Dy2Cu(SO4)2(TeO3)2 (P-1): theory against experiment

### Volume
| source | value | notes |
|---|---|---|
| r²SCAN+U | 13.31 Å³/atom | calculated |
| DFT-r2SCAN | 13.29 Å³/atom | calculated |
| expt. | 13.32 Å³/atom | 100 K, diffraction |